DFT results

Task: estimate the HSE03 result for the (100) face of CdHgZn3Se5 [#44] (d_slab = 6.2 Å).
Answer: ionization energy 5.74 eV

Q: What does HSEsol give for the (010) surface of Cu2SnS3 [Imm2] (11.4 Å film) (remark: doubtful: this k-mesh is coarse for a metal)?
A: The ionization energy is 5.44 eV.
Experimentally, Cu2SnS3 (Cc) has an ionisation energy of 5.18 eV (powder, photoemission yield spectroscopy).

Task: estimate the SOGGA result for the (11-20) face of Ga4NP2Sb [#156] (d_slab = 7.6 Å).
Answer: ionization energy 4.86 eV

Q: What does DFT-PBEsol give for the (11-20) face of WMoAl2N4 [#156] (d_slab = 4.5 Å)?
A: The ionization energy is 3.66 eV.

Q: What does MGGAC give for the (100) face of MgCdSSe [#31] (d_slab = 4.2 Å)?
A: The ionization energy is 6.81 eV.

Q: What does MVS give for the (100) face of In5P2As3 [#119] (d_slab = 8.5 Å)?
A: The ionization energy is 5.61 eV.

Q: What does hybrid DFT (HSE06) give for the (110) surface of Cs2NaFeCl6 double perovskite [Fm-3m] (14.5 Å film)?
A: The ionization energy is 7.49 eV.

Task: estimate the HISS+SOC result for the (010) face of Mg2Cd3STe4 [#8] (d_slab = 6.7 Å).
Answer: ionization energy 6.11 eV

Q: What does DFT (r2SCAN) give for the (110) face of K2NiF6 [#225] (d_slab = 8.6 Å)?
A: The ionization energy is 8.57 eV.

Q: What does r²SCAN+D3(BJ) give for the (11-20) face of 3R-ScAgO2 (d_slab = 8.0 Å)?
A: The ionization energy is 4.84 eV.

Task: estimate the PBEsol+D3(BJ) result for the (100) surface of AgIBr2 [C2/m] (7.4 Å film).
Answer: ionization energy 5.56 eV

Q: What does DFT (r2SCAN) give for the (101) face of Rb2PoCl6 [#87] (d_slab = 17.9 Å)?
A: The ionization energy is 6.92 eV.

Task: estimate the DFT (r2SCAN) result for the (010) face of In4GaP4As [#44] (d_slab = 4.1 Å).
Answer: ionization energy 5.41 eV

Q: What does r²SCAN+SOC give for the (010) face of YZrSe3 [#11] (d_slab = 3.8 Å)?
A: The ionization energy is 4.42 eV.

Task: estimate the hybrid DFT (HSE06) result for the (100) face of K2CdSiTe4 [#121] (d_slab = 8.5 Å).
Answer: ionization energy 5.89 eV

Q: What does r²SCAN+D4 give for the (11-20) surface of KBiTe2 [R-3m] (4.5 Å film)?
A: The ionization energy is 4.61 eV.

Q: What does hybrid DFT (HSE06) give for the (110) surface of Sr2PtH6 [Cmce] (7.7 Å film)?
A: The ionization energy is 4.53 eV.

Q: What does DFT-PBEsol give for the (110) face of BaGeP2 [#122] (d_slab = 20.3 Å)?
A: The ionization energy is 3.71 eV.

Task: estimate the hybrid DFT (HSE06) result for the (100) surface of YBO2Se [Cmc21] (5.6 Å film).
Answer: ionization energy 5.74 eV

Task: estimate the DFT-PBEsol result for the (100) face of Na2CdGeO4 [#82] (d_slab = 5.1 Å).
Answer: ionization energy 5.02 eV

Task: estimate the optB88-vdW result for the (100) face of K2CdCl4 [#12] (d_slab = 22.9 Å).
Answer: ionization energy 6.30 eV

Task: estimate the DFT (LDA) result for the (010) surface of SrHN [Pnma] (9.7 Å film).
Answer: ionization energy 2.46 eV

Task: estimate the HSE12 result for the (100) face of CsYbI3 [#62] (d_slab = 8.6 Å) (remark: 4f levels left out).
Answer: ionization energy 7.00 eV

Q: What does DFT (r2SCAN) give for the (11-20) face of MgPtO3 [#161] (d_slab = 5.2 Å)?
A: The ionization energy is 6.17 eV.